## Cu2AgZn in P4/mmm
r2SCAN+rVV10 results
V/N: 13.2 Å3/atom

## MgHg2Se3 in Cmc21
BLYP results
V/N: 31.3 Å3/atom

## Mg3Te2S in Cc
MACE-MPA-0 (machine-learned potential) results
V/N: 30.3 Å3/atom

## Al5Ge3 in #1
DFT (PBEsol) results
V/N: 19.7 Å3/atom

## PdKCsH2 in #107
DFT (PBEsol) results
V/N: 23.4 Å3/atom

## PtRu5 in #187
rev-vdW-DF2 results
V/N: 13.8 Å3/atom

## TaLaCa2O6 in #148
MS0 results
V/N: 14.5 Å3/atom

## delafossite CoPdO2 in #166, under biaxial strain of -1.6% in the (10-10) plane
DFT (r2SCAN) results
V/N: 10.0 Å3/atom

## MnS2 in R-3m, +3.6% biaxial strain in the (0001) plane
r2SCAN+rVV10 results
V/N: 21.1 Å3/atom
observed: unstrained MnS2 (Pa-3): volume 18.76 Å³/atom (diffraction)

## ScSr2 in #139
DFT (PBEsol) results
V/N: 39.3 Å3/atom

## RuLa2Ba in #160
vdW-DF-cx results
V/N: 35.5 Å3/atom

## BaSbH in R3m
DFT (r2SCAN) results
V/N: 30.8 Å3/atom